- Cu3In in Pm-3m: r2SCAN D(E) averaged from about 0.2 eV below to about 0.2 eV above E_F 0.276 states/eV per atom, ⟨v_F⟩ 12.01 10⁵ m/s, free-carrier plasma energy averaged over all directions 8.963 eV, ⟨ρλ⟩ (orientational average) 7.680 10⁻¹⁶ Ω m²
- HgGa₄Sb₄Te in R3m, uniaxial strain ε = +1% along [112̄0]: HSE06 mean atomic volume 30.2 A^3/atom
- nickel disilicide in Fm3̄m: vdW-DF-C09 mean atomic volume 13.4 A^3/atom; vs experiment: volume 13.17 Å³/atom (diffraction)
- CaMgPH in R3̄m, +2% (112̄0) biaxial strain, out-of-plane dimension fixed: r2SCAN theoretical bandgap 1.68 eV
- zinc indium aluminum selenide ZnInAlSe₄ in I4̄: PBEsol elastic stiffness constant C33 54.33 GPa, elastic stiffness constant C44 31.27 GPa, maximum zone-centre phonon frequency ω_max of the modelled cell 359.0 cm^-1, Poisson's ratio (Voigt–Reuss–Hill average) 0.262, polycrystalline P-wave velocity 3.655 km s⁻¹, polycrystalline shear wave velocity 2.077 km s⁻¹
- barium iridium rhodium oxide BaIrRhO₆ in P312: r2SCAN lowest optical-branch frequency at the BZ center (negative for an imaginary mode) 84.88 cm^-1
- RbLiWO4 in I-4, on the lattice of CsLiWO4: GW (G0W0@r2SCAN) theoretical bandgap 6.90 eV
- IrSb in P63/mmc, +3.6% uniaxial strain along [1-100], other dimensions held: PBEsol theoretical bandgap 0.00 eV
- bronze-phase titanium dioxide, strained +1.5% in shear between [001] and [010]: LDA E_strain 0.476 meV/atom, shear stress component 0.882 GPa
- rock-salt magnesium oxide: r2SCAN (remark: without LO-TO splitting) maximum zone-center phonon frequency (no LO-TO splitting) 399 cm^-1; vs experiment: highest zone-centre phonon 396 cm⁻¹ (rocksalt, single crystal, 300 K, infrared spectroscopic ellipsometry)
- La-Hf-Rh compound LaHfRh₂ in P4/mmm: PBEsol D(E) averaged from about 0.2 eV below to about 0.2 eV above E_F 0.809 states/eV per atom, ⟨v_F⟩ 3.281 10⁵ m/s, arithmetic mean of the Voigt and Reuss shear moduli 32.55 GPa, E_VRH 90.26 GPa, elastic stiffness constant C11 178.0 GPa, elastic stiffness constant C12 104.2 GPa
- titanium tantalum niobium carbide TiTa₄NbC₆ in P3m1: PBEsol lowest optical-branch frequency at the BZ center (negative for an imaginary mode) 82.90 cm^-1, ρ_ab (phonon-limited, 300 K) 18.27 uOhm cm, e-ph resistivity at 300 K (I ∥ c) 19.48 uOhm cm, total EPC strength λ 0.672, mean free path l_e of conduction electrons at 300 K 4.775 nm